Simulation summary

Hf3N2 in R-3c by MACE-MPA-0 (machine-learned potential) => atomic volume 14 Å³ per atom
A15 Nb3Al, under an applied pressure of 3 GPa by r2SCAN+SOC => atomic volume 17 Å³ per atom
LuMg2La intermetallic in No. 225 by PET-OMat-S (machine-learned potential) => atomic volume 28 Å³ per atom
FeAu intermetallic in No. 221 by EAM (force field) (remark: not the ground state) => atomic volume 14 Å³ per atom
Sn9Ge3Si8 in C2, +2% uniaxial strain along [001] by DFT (PBEsol) => atomic volume 27 Å³ per atom
SO3 in No. 14, +2% (001) biaxial strain by r2SCAN+D3(BJ) => atomic volume 13 Å³ per atom; vs observed: unstrained SO3 (P21/c): volume 13.78 Å³/atom (diffraction)
YRu3AlSb (yttrium ruthenium aluminum antimonide) in No. 187 by PET-OMat-S (machine-learned potential) => atomic volume 18 Å³ per atom
VPd2Au intermetallic in No. 166 by DFT (PBEsol) => atomic volume 15 Å³ per atom
FeGaIn intermetallic in No. 47, spins antiparallel between neighbouring (010) planes by DFT (PBEsol) => atomic volume 17 Å³ per atom
InGaAlAs3 in P3m1 by r2SCAN meta-GGA => atomic volume 25 Å³ per atom
BaRu2SiP in I4mm, -2% uniaxial strain along [001] by HSE06 hybrid DFT => atomic volume 20 Å³ per atom
TaNbV2O6 (tantalum niobium vanadium oxide) in No. 146, FM spin arrangement by r2SCAN meta-GGA => atomic volume 11 Å³ per atom
BiSb3S2Se2Te2 in No. 6, -1.2% uniaxial deformation along [100] by PET-MAD-S 1.6+D3(BJ) (machine-learned potential) => atomic volume 29 Å³ per atom
Zr2Pt2Te3Se5 in Pm, -0.8% uniaxial strain along [010] by BEEF-vdW => atomic volume 28 Å³ per atom
CaMnAsH in No. 129, under an applied pressure of 15 GPa by PET-OMat-S (machine-learned potential) => atomic volume 13 Å³ per atom
Ag6AsPO8 in No. 146, -4.5% (10-10) biaxial strain by CHGNet 0.3.0 (machine-learned potential) => atomic volume 14 Å³ per atom
Ga3Al2N3Sb2 in No. 8 by SevenNet-l3i5 (machine-learned potential) => atomic volume 18 Å³ per atom
BiSbTe in Pnma by DFT (PBEsol) => atomic volume 31 Å³ per atom
Mo2O2ICl7 in No. 1, +0.75% (100) biaxial strain by rev-vdW-DF2 => atomic volume 24 Å³ per atom
CaIrP (calcium iridium phosphide) in No. 26 by HSE06 hybrid DFT => atomic volume 19 Å³ per atom
AuAgPd6In4 intermetallic in No. 156 by MACE-MPA-0 (machine-learned potential) => atomic volume 18 Å³ per atom
ZnTiF6 (zinc titanium fluoride) in No. 225, under an applied pressure of 12 GPa by r2SCAN meta-GGA => atomic volume 13 Å³ per atom
FeZr2Ga2 intermetallic in No. 127 by PET-OMat-S (machine-learned potential) => atomic volume 18 Å³ per atom
Mn3FeHg2Al2 in Fmmm by HSE06 hybrid DFT (remark: doubtful) => atomic volume 17 Å³ per atom
CrRh5 in P4/mmm, +1.2% uniaxial strain along [100] by DFT (PBEsol) => atomic volume 13 Å³ per atom
La3Ni2O6 in I4/mmm, +2.4% biaxial strain in the (001) plane by DFT (PBEsol) => atomic volume 14 Å³ per atom; vs observed: unstrained La3Ni2O6 (I4/mmm): volume 13.83 Å³/atom (298 K, diffraction)
CoSnTe in P21/c by r2SCAN meta-GGA => atomic volume 21 Å³ per atom
In3Se2S in No. 71 by r2SCAN meta-GGA => atomic volume 24 Å³ per atom
C8H6Te2 in No. 14 by rVV10 => atomic volume 13 Å³ per atom
BiCuO2 in R-3m by MACE-MPA-0 (machine-learned potential) => atomic volume 17 Å³ per atom
Y6Al2CN in No. 123 by r2SCAN meta-GGA => atomic volume 23 Å³ per atom
Sr6Ca6SnSi5 (strontium calcium tin silicide) in No. 174, -0.75% (0001) biaxial strain by DFT (PBEsol) => atomic volume 30 Å³ per atom